Simulation summary

HSEsol run on Al2(CN2)3 in R-3c finished: volume = 10.5 Å³/atom
r2SCAN+rVV10 run on Sr2In2SnS7(101) surface in P21/m (remark: may be polar) finished: surface energy = 0.72 J/m2
r2SCAN meta-GGA run on Ba10Ge7O3 in P-6m2, (21-31) surface finished: surface energy = 0.57 J/m2
r2SCAN meta-GGA run on Sc4Ga3Ge in Imm2 finished: logarithmic mean energy of the phonons that couple in r2SCAN = 18.8 meV, London penetration depth without defects in r2SCAN = 87 nm, coherence length without defects in r2SCAN = 567 nm, product of λ and the phonons' mean square energy in r2SCAN = 188 meV²
r2SCAN+rVV10 run on CuIn5Te8 in P-42m finished: net moment = 0.00 μB/atom
r2SCAN meta-GGA run on Na8Si7O18 in R-3m finished: volume = 11.1 Å³/atom
r2SCAN meta-GGA run on Sr2Ag2NiO2Se2 in I4/mmm finished: volume = 18.1 Å³/atom
Boltzmann equation in r2SCAN+U run on Y2MnFeO6 in P21/c finished: share of the lattice thermal conductivity that is tunnelling between modes at 300 K by the Boltzmann equation in r2SCAN+U = 14.99 %, mean width of the phonons, as a share of their frequency, at 300 K by the Boltzmann equation in r2SCAN+U = 2.88 %
r2SCAN meta-GGA run on Sr2Zn5Si3 in P4mm finished: volume = 19.1 Å³/atom
r2SCAN meta-GGA run on orthorhombic calcium zirconate finished: electronic permittivity = 4.26, lowest optical vibration at Γ = 91 cm⁻¹, highest vibration at Γ, with the longitudinal shift = 770 cm⁻¹
r2SCAN+rVV10 run on CuMgInTe3 in Cm finished: shear modulus = 18 GPa, Young's modulus = 47 GPa
r2SCAN+rVV10 run on Y10In3Bi3 in P-62m (remark: the magnetic order is undecided) finished: largest atomic moment = 0.10 μB, magnetisation = 0.03 T, size of the spin polarisation at Fermi level = 11 %, lead of parallel spins over the best other order = 0.0 meV per magnetic atom
HSE06 with spin-orbit coupling run on CuInSnS4 in Imma finished: density-of-states mass of the n side's electrons = 0.62 mₑ, theoretical excess of its least direct gap over that gap = 0.18 eV
r2SCAN+rVV10 run on Zr3SnO8(110) surface in Fmm2 finished: surface energy = 1.98 J/m2
r2SCAN meta-GGA run on Cr5S8 in C2/m finished: density = 3.80 g/cm³, energy above competing phases = 29 meV/atom, cohesive energy = 4.13 eV/atom, states at Fermi level = 0.20 per eV per atom
HSE06 with independent particles, at long wavelengths run on Rb2LiScF6 in Fm-3m finished: long-wave birefringence by independent particles on HSE06's bands = 0.000, long-wave refractive index by independent particles on HSE06's bands = 1.47
r2SCAN+rVV10 run on MgRhP in Pnma finished: energy of formation = -0.80 eV/atom
r2SCAN meta-GGA run on Ti4Zn3Al in Pmmm finished: spin polarisation of the current, negative for the minority spin = 0.00 %, lowest plasma frequency of any direction = 3.00 eV, highest plasma frequency of any direction = 4.68 eV, resistivity times mean free path = 14.5 10⁻¹⁶ Ω m², resistivity times mean free path, along the best axis = 11.3 10⁻¹⁶ Ω m², resistivity times mean free path, along the worst axis = 22.0 10⁻¹⁶ Ω m²
r2SCAN+rVV10 run on LiSr3Sn in Cmcm finished: ratio of the second-greatest to the greatest of the three principal plasma energies = 0.92, share of sunlight that a flat surface absorbs = 52 %, transmittance of daylight through a film 10 nm thick = 41 %, plasmonic quality −ε1/ε2 at 633 nm = 0.11, reflectance at 633 nm = 47 %, contrast of the reflectance between polarisations at 633 nm = 3 points
AMSET without the carriers' screening of phonons (r2SCAN's bands fitted to HSE06's, with spin-orbit coupling) run on 3R-molybdenum ditelluride in R3m, temperature: 900, bands: hse06, carriers: holes, doping: 19 finished: Seebeck coefficient with 10¹⁹ holes per cm³ at 900 K by AMSET = 527 μV/K, peak power factor with holes at 900 K by AMSET = 55.4 μW/(cm K²), peak power factor with holes at 900 K by AMSET along the best axis = 80.5 μW/(cm K²), ratio of the best axis's peak power factor with holes at 900 K by AMSET to the worst axis's at that doping = 14.2, peak figure of merit with holes at 900 K for an assumed lattice = 2.14
HSE06 hybrid DFT run on Ag2BeSnTe4 in I-42m finished: theoretical band gap = 0.29 eV
r2SCAN meta-GGA run on TaRhP in Pnma finished: energy of formation = -0.85 eV/atom
r2SCAN+U run on Cu2Mg(PO4)2 in P1 finished: bulk modulus = 94 GPa
r2SCAN meta-GGA run on YSc2S4 in Cmcm, (001) surface finished: work function = 3.68 eV
r2SCAN meta-GGA run on Sc5Bi4Te in I4/m finished: ratio of the second-greatest to the greatest of the three principal plasma energies = 1, share of sunlight that a flat surface absorbs = 57 %, transmittance of daylight through a film 10 nm thick = 28 %, plasmonic quality −ε1/ε2 at 633 nm = 0.00, reflectance at 633 nm = 44 %, contrast of the reflectance between polarisations at 633 nm = 0 points
r2SCAN meta-GGA run on MgMnSe2 in R-3m finished: energy of formation = -1.17 eV/atom
r2SCAN meta-GGA run on Rb2PbO3 in Pnma finished: volume = 20.4 Å³/atom; vs experimental value: volume 20.16 Å³/atom (diffraction)
HSE06 hybrid DFT run on MnIrO4 in I41md, temperature: 300 finished: share of the heat-carrying phonons' scattering that is by four-phonon collisions at 300 K by the Boltzmann equation in HSE06 = 1.7 %, free path beyond which half of the heat is carried at 300 K by the Boltzmann equation in HSE06 = 184.6 nm
derived from AMSET without the carriers' screening of phonons (r2SCAN's bands fitted to HSE06's, with spin-orbit coupling), and from the phonons' Boltzmann equation (r2SCAN+rVV10) run on CdInAlTe4 in I-4 finished: peak figure of merit with electrons at 900 K for the lattice scaled from 300 K = 0.96
HSE06 hybrid DFT run on ordered Mg0.25Cd0.5Zn0.25Te in I-42m finished: theoretical least direct gap = 2.06 eV
derived from AMSET without the carriers' screening of phonons (r2SCAN's bands fitted to HSE06's, with spin-orbit coupling), and from the phonons' Boltzmann equation (r2SCAN+rVV10) run on ScInTe3 in R3m, temperature: 300 finished: peak figure of merit with electrons at 600 K for the lattice scaled from 300 K = 0.437
an optimally tuned hybrid with spin-orbit coupling run on AgAl3As2Te2 in P-4m2 finished: theoretical band gap = 1.83 eV